| Formula | Symmetry | Case | Method | Result | observed |
|---|---|---|---|---|---|
| HgZn$_{2}$Te$_{3}$ | Cc, #9 | - | HSE06 | mean atomic volume 31 A^3/atom | - |
| BaBi$_{3}$Fe$_{3}$TiO$_{12}$ | R3, #146 | - | r2SCAN+U | modulus of rigidity (G) 49 GPa; Young's modulus of elasticity 128 GPa | - |
| Mo$_{3}$Ir | Pm$\bar{3}$n, #223 | - | r2SCAN, harmonic | lowest zone-centre optical mode frequency calculated with r2SCAN (negative if imaginary) 88 cm⁻¹; highest zone-centre mode frequency from r²SCAN, neglecting LO–TO splitting 262 cm⁻¹; softest cell-doubling zone-boundary phonon in r2SCAN (imaginary frequencies given as negative) -47 cm⁻¹; wavenumber of the largest imaginary mode at the r²SCAN level (written as negative, 0 if absent) -47 cm⁻¹; maximum phonon wavenumber at the r2SCAN level 272 cm⁻¹ | - |
| Ga$_{8}$Se | I4/mmm, #139 | - | r2SCAN | magnetic moment 0.0 Bohr magnetons per atom | - |
| PbTiO$_{4}$ | I4$_{1}$md, #109 | - | r2SCAN | mass per unit volume 7.27 g/cc; energy above the lowest-energy combination of other phases 75 meV atom⁻¹; cohesive energy E$_{c}$ 5.21 eV per atom | - |
| Y$_{2}$MoO$_{6}$ | C2/c, #15 | - | r2SCAN | modulus of rigidity (G) 57 GPa; Young's modulus of elasticity 149 GPa | - |
| LiSb2Te4 | R-3m | - | r2SCAN, intrinsic part, bands filled at 300 K | r²SCAN intrinsic SHC for a spin current polarized along its flow direction 30 ħ/e S/cm; spin-Hall conductivity (SHC) at the r²SCAN level 141 ħ/e S/cm | - |
| LiCd$_{2}$InS$_{4}$ | Cm, #8 | - | r2SCAN | ε$_{∞}$ (r2SCAN) 5.00 | - |
| Cu2Ni3Se8 | C2/m | - | Meep, on r2SCAN | wire-grid PER at 193 nm 28.8 dB; wire grid polarizer transmission (193 nm) 29 % | - |
| Ga$_{2}$TeS$_{2}$ | I4$_{1}$md, #109 | - | r2SCAN+rVV10 | BTE-calculated LTC along the a axis at 300 K using r2SCAN 4.41 W/m-K; lattice thermal conductivity along the b axis at 300 K (BTE, r2SCAN) 4.41 W/m-K; lattice thermal conductivity along [001] at 300 K obtained by solving the BTE with r2SCAN force constants 4.69 W/m-K; r2SCAN BTE mean free path Λ$_{50}$ at 50% thermal conductivity accumulation at 300 K 164.9 nm; lattice contribution to the thermal conductivity at 300 K (directional average, single isotope per element, r2SCAN + BTE) 4.58 W/m-K; Γ$_{4ph}$/Γ$_{total}$ of heat-carrying phonons at 300 K (r2SCAN, BTE) 9.5 % | - |
| SiPN3 | P21 | gap: HSE06, wavelength: 589, thickness: 500 | r2SCAN with independent particles and HSE06's gap, at 589 nm | refractive index at 589 nm (for photon energies below the direct gap) 1.97; birefringence at 589 nm (if below the direct band gap) 0.107 | - |
| lutetium tellurate | P4$_{2}$/mnm, #136 | - | perturbation theory (r2SCAN) | ε$_{∞}$ used in AMSET 3.8 | - |
| LiNiTiO$_{4}$ | Imma, #74 | - | r2SCAN+U | largest atom-resolved magnetic moment 0.99 μB; magnetization 0.16 T; E(lowest non-FM order) − E(FM) 5 meV per magnetic atom | - |
| BaCrN$_{2}$ | Cmce, #64 | - | r2SCAN | modulus of rigidity (G) 26 GPa; Young's modulus of elasticity 71 GPa | - |
| cubic BAs | F-43m | - | B3LYP | mean atomic volume 14 A^3/atom | volume = 13.63 Å³/atom (diffraction) |
| Hf$_{3}$Tc$_{2}$Tl | P4/mmm, #123 | - | r2SCAN | mean atomic volume 19 A^3/atom | - |